Compound & Symmetry & Case & Functional & Remark & Polycrystalline P-wave velocity [km/s] & Transverse acoustic velocity v$_T$ in polycrystalline form [km/s] & Debye temperature Θ$_D$ from the average sound velocity [K] & measured \\
\hline
C15 HfZn$_2$ & - & - & CHGNet 0.3.0 (machine-learned potential) & - & 3.271 & 1.363 & 179.9 & Debye temperature 289 K (calorimetric, low-temperature thermal measurement) \\
cubic La$_3$Pb & Pm$\bar{3}$m, No. 221 & - & PET-OMat-S (machine-learned potential) & - & 2.857 & 1.528 & 158.8 & - \\
rock-salt ScN & Fm-3m & - & PBE & - & 9.812 & 6.079 & 885.5 & Debye temperature 721 K \\
cubic ordered HgSe$_{0.25}$S$_{0.75}$ & P$\bar{4}$3m, No. 215 & - & PBEsol+D3(BJ) & doubtful & 3.166 & 1.240 & 141.9 & - \\
half-Heusler TiNiGe & F-43m & - & MACE-MPA-0+D3(BJ) (machine-learned potential) & - & 5.981 & 3.221 & 438.1 & - \\
Ir (iridium) & - & - & GFN1-xTB (tight binding) & - & 4.122 & 2.277 & 304.6 & longitudinal speed of sound 5.38 km/s (298 K), transverse speed of sound 3.14 km/s (cubic, 0 K), Debye temperature 420 K (low-temperature value) \\
hexagonal SnSe (tin monoselenide) & P6$_3$/mmc, No. 194 & - & rev-vdW-DF2 & - & 3.538 & 1.884 & 207.1 & SnSe (Pnma): transverse speed of sound 1250 m/s (ultrasonic pulse echo), Debye temperature 189 K (polycrystal, calorimetric, T^3 term of the low-temperature heat capacity); SnSe (α, Pnma): longitudinal speed of sound 2717 m/s \\
cubic PbTiO3 & Pm-3m & - & PET-OMat-S (machine-learned potential) & - & 5.994 & 3.331 & 475.6 & PbTiO3 (P4mm): Debye temperature 337 K (polycrystal, calorimetric, specific heat) \\
cubic Co$_4$N (tetracobalt nitride) & Pm$\bar{3}$m, No. 221 & lattice fixed to that of Mn$_4$N & PET-OMat-S (machine-learned potential) & - & 6.361 & 3.448 & 522.8 & - \\
cubic ordered PbHf$_{0.5}$Ti$_{0.5}$O$_3$ & Fm$\bar{3}$m, No. 225 & - & MACE-MPA-0 (machine-learned potential) & - & 5.019 & 2.151 & 304.5 & - \\
B2 NiAl & Pm-3m & on the lattice of RuAl & SevenNet-0 (machine-learned potential) & - & 4.556 & 1.724 & 244.0 & - \\
half-Heusler ZrPdSn & - & - & PBE & doubtful: the cell isn't fully relaxed & 4.910 & 2.641 & 314.9 & - \\
cubic perovskite STO & - & - & MACE-MPA-0 (machine-learned potential) & - & 8.003 & 4.668 & 668.4 & longitudinal speed of sound 8.03 km/s (perovskite, isotropic aggregate), transverse speed of sound 4.778 km/s (perovskite, cubic, 298 K, Hill average of single-crystal constants, ultrasonic pulse), Debye temperature 490 K \\
L12 scandium trialuminide & Pm$\bar{3}$m, No. 221 & - & SevenNet-l3i5 (machine-learned potential) & - & 6.605 & 3.431 & 440.8 & - \\
zinc-blende titanium monocarbide & F$\bar{4}$3m, No. 216 & - & SevenNet-0 (machine-learned potential) & - & 6.934 & 1.672 & 239.5 & TiC (Fm-3m): longitudinal speed of sound 10.03 km/s (298 K), transverse speed of sound 6.1 km/s (ceramic, 96% dense, pulse-echo ultrasonic), Debye temperature 845 K (calorimetric, per gram-atom of alloy, low-temperature heat capacity) \\
cubic PbMoO$_3$ & - & - & PET-MAD-S 1.6 (machine-learned potential) & - & 5.455 & 2.484 & 357.4 & - \\
cubic V$_4$CN$_3$ & Pm$\bar{3}$m, No. 221 & lattice fixed to that of Ti$_4$CN$_3$ & PET-OMat-S (machine-learned potential) & - & 8.155 & 4.915 & 757.5 & - \\
Al4FeHgS8 & F-43m & - & MACE-MPA-0 (machine-learned potential) & - & 5.768 & 2.928 & 365.9 & - \\
cubic W$_6$FeNi & Pm$\bar{3}$, No. 200 & - & SevenNet-l3i5 (machine-learned potential) & - & 4.552 & 2.288 & 308.8 & - \\
rock-salt lead(II) selenide & Fm$\bar{3}$m, No. 225 & - & SevenNet-l3i5 (machine-learned potential) & - & 3.069 & 1.647 & 176.0 & longitudinal speed of sound 3.2 km/s (300 K, ultrasonic pulse-echo), transverse speed of sound 1750 m/s (300 K, ultrasonic pulse-echo), Debye temperature 153 K (rock salt, ceramic, calorimetric, low-temperature heat capacity) \\
B2 NiTi & Pm$\bar{3}$m, No. 221 & - & PET-OMat-S (machine-learned potential) & - & 5.504 & 2.236 & 316.0 & NiTi (P21/m): Debye temperature 356.5 K (polycrystal, calorimetric, relaxation calorimetry) \\
w-boron nitride & P6$_3$mc, No. 186 & - & vdW-DF-cx & - & 16.08 & 10.55 & 1895 & longitudinal speed of sound 16000 m/s (wurtzite, orientational average, inelastic X-ray scattering), transverse speed of sound 11450 m/s (wurtzite, orientational average, inelastic X-ray scattering), Debye temperature 1400 K (wurtzite, 300 K) \\
rock-salt GeS & Fm-3m & - & LDA & - & 5.701 & 3.465 & 431.1 & - \\
Cu (copper) & - & - & PET-OMat-S (machine-learned potential) & - & 4.848 & 2.337 & 343.7 & longitudinal speed of sound 4759 m/s, or 4.759 km/s (fcc, bulk waves), transverse speed of sound 2325 m/s (293 K), Debye temperature 343 K (low-temperature value) \\